Computed values

Crystal  Symmetry  System  Functional  Remark  Result  experiment
antimony selenoiodide  P63mc, #186  -  rev-vdW-DF2  -  volume 32.8 Å³/atom  SbSeI (Pnma): volume 31.15 Å³/atom (diffraction)
BaYNaSe3  Cmcm, #63  -  PBEsol  -  hole mass (harmonic mean over directions) 0.472 m_e  -
Sn3Zn3Se5Te  P4mm  -  HSE06  -  calculated band gap 0.00 eV  -
Ni5CuAl4  P4/mmm  -  PBEsol  -  volume 11.5 Å³/atom  -
MgCd2HgS4  I-42m, #121  uniaxial strain ∥ [100]: +1.6%  vdW-DF3-opt2  -  volume 24.8 Å³/atom  -
trirutile Ta2VO6  -  +2% isotropic strain within the (100) plane  MACE-MPA-0 (machine-learned potential)  not the ground state  energy relative to the unstrained cell 7.048 meV/atom; mean in-plane stress, positive in tension 4.833 GPa  -
Ag2CuAu9  C2/m  -  PBEsol  -  density 17.18 g/cm³; mean distance to the nearest neighbour 2.817 Å; lattice constant a 13.96 Å; lattice constant b 5.769 Å; lattice constant c 4.924 Å; β of the conventional cell 90.32 °  -
BaAgPb6  P4/mmm, #123  in the BaAgIn6 lattice  HSE06  doubtful  density of states within about 0.2 eV of the Fermi level 0.280 states/eV per atom  -